First-principles data

Calculations on SiC (silicon carbide) [Cmmm] (at 3 GPa) with BEEF-vdW (remark: doubtful: the k-mesh, or the interpolation on it, may be too coarse; without LO-TO splitting) yield a highest zone-center phonon of 1425 cm⁻¹. As measured, SiC (3-layer polytype, F-43m) at ambient pressure has a highest zone-centre phonon of 795 cm⁻¹ (Raman).
With r²SCAN+D3(BJ), we obtain for N2Te3O2 [C2/c] (remark: without LO-TO splitting) a highest zone-center phonon of 846 cm⁻¹.
With rVV10, we obtain for AgC4N3 (silver tricyanomethanide) [Ima2] (remark: without LO-TO splitting) a highest zone-center phonon of 2228 cm⁻¹.
Calculations on BeZn3STe3 [R3m] with r2SCAN meta-GGA (remark: without LO-TO splitting) yield a highest zone-center phonon of 473 cm⁻¹.
Calculations on ZrO2 (zirconium dioxide) [P42/nmc] (at 15 GPa) with r2SCAN meta-GGA (remark: without LO-TO splitting) yield a highest zone-center phonon of 712 cm⁻¹. In experiments on ZrO2 (tetragonal, P42/nmc) at ambient pressure, the highest zone-centre phonon is 648 cm⁻¹ (powder, Raman spectroscopy).
With MACE-MPA-0+D3(BJ) (machine-learned potential), we obtain for Zn2Ga2O5 [R3m] (remark: without LO-TO splitting) a highest zone-center phonon of 643 cm⁻¹.
Calculations on GeSiC [P3m1] with DFT (PBEsol) (remark: without LO-TO splitting) yield a highest zone-center phonon of 717 cm⁻¹.
Calculations on Li5PS [P4/mmm] (+1.6% uniaxial strain along [001], other dimensions held) with r²SCAN+D3(BJ)-ATM (remark: without LO-TO splitting) yield a highest zone-center phonon of 491 cm⁻¹.
With HSE06 hybrid DFT, we obtain for InAl4P5 [R3m] (at 3 GPa) (remark: without LO-TO splitting) a highest zone-center phonon of 497 cm⁻¹.
With r2SCAN meta-GGA, we obtain for InAl2BN4 [P-42m] (remark: without LO-TO splitting) a highest zone-center phonon of 760 cm⁻¹.
With DFT (PBEsol), we obtain for Cs2AgBr [R3m] (remark: without LO-TO splitting) a highest zone-center phonon of 78 cm⁻¹.
With HSE06 hybrid DFT, we obtain for Rb3AuC4N4 [R3c] (remark: doubtful: the cell isn't fully relaxed; without LO-TO splitting) a highest zone-center phonon of 2193 cm⁻¹.
Calculations on tetragonal lead(II) oxide (-1.5% uniaxial strain along [001]) with r²SCAN+rVV10 (remark: without LO-TO splitting) yield a highest zone-center phonon of 416 cm⁻¹.
Calculations on Mg2Pd2Al [Immm] (+0.5% uniaxial strain along [001]) with EAM (force field) (remark: doubtful: it relaxed to a cell whose proportions differ from the given one's by over 8%; without LO-TO splitting) yield a highest zone-center phonon of 308 cm⁻¹.
Calculations on Ag2Pd3Zn [P4/mmm] with HSE06 hybrid DFT (remark: without LO-TO splitting) yield a highest zone-center phonon of 207 cm⁻¹.
Calculations on Ag2Al5 [C2/m] with EAM (force field) (remark: without LO-TO splitting) yield a highest zone-center phonon of 259 cm⁻¹.
With PET-OMAD-S (machine-learned potential), we obtain for Hf3TaN [Pm-3m] (remark: without LO-TO splitting) a highest zone-center phonon of 545 cm⁻¹.
Calculations on B2 nickel monoaluminide (+3% shear strain between [110] and [001]) with CHGNet 0.3.0 (machine-learned potential) (remark: without LO-TO splitting) yield a highest zone-center phonon of 203 cm⁻¹.
Calculations on Y2H2SeS3 [Pm] (+0.75% uniaxial strain along [010]) with rVV10 (remark: without LO-TO splitting) yield a highest zone-center phonon of 2536 cm⁻¹.
Calculations on GaNbO4 (gallium niobate) [F-43m] with MACE-MPA-0 (machine-learned potential) (remark: without LO-TO splitting) yield a highest zone-center phonon of 918 cm⁻¹.
With DFT (PBEsol), we obtain for Au2HgPbTe4 [I-42m] (on the lattice of Au2HgGeTe4) (remark: without LO-TO splitting) a highest zone-center phonon of 166 cm⁻¹.
Calculations on Pd3In [Pm-3m] with AM05 (remark: without LO-TO splitting) yield a highest zone-center phonon of 209 cm⁻¹.
Calculations on Ag2ZnSnS2Te2 [Fmm2] with PET-OMAD-S (machine-learned potential) (remark: without LO-TO splitting) yield a highest zone-center phonon of 285 cm⁻¹.
Calculations on Au3InSnBi [R3] with HSE06 hybrid DFT (remark: without LO-TO splitting) yield a highest zone-center phonon of 150 cm⁻¹.
Calculations on Si5C4Ge [I-4m2] with PET-MAD-S 1.6 (machine-learned potential) (remark: without LO-TO splitting) yield a highest zone-center phonon of 835 cm⁻¹.
Calculations on TaAu [P4/nmm] with optB88-vdW (remark: without LO-TO splitting) yield a highest zone-center phonon of 177 cm⁻¹.
With DFT-LDA, we obtain for 1T-silicon ditelluride (remark: without LO-TO splitting) a highest zone-center phonon of 302 cm⁻¹.
With r2SCAN meta-GGA, we obtain for RuCo3Al4 [P4/mmm] (remark: without LO-TO splitting) a highest zone-center phonon of 430 cm⁻¹.
Calculations on SrBeSbH [P3m1] (+1.5% uniaxial strain along [0001]) with DFT (PBEsol) (remark: without LO-TO splitting) yield a highest zone-center phonon of 1450 cm⁻¹.
With MACE-MPA-0 (machine-learned potential), we obtain for SnC5Si2 [Amm2] (remark: without LO-TO splitting) a highest zone-center phonon of 926 cm⁻¹.
With MACE-MPA-0 (machine-learned potential), we obtain for MnCo5P [P4/mmm] (remark: without LO-TO splitting) a highest zone-center phonon of 381 cm⁻¹.
With r²SCAN+D3(BJ), we obtain for Pt5S3Se5Te2 [P3m1] (-3% biaxial strain in the (0001) plane) (remark: without LO-TO splitting) a highest zone-center phonon of 324 cm⁻¹.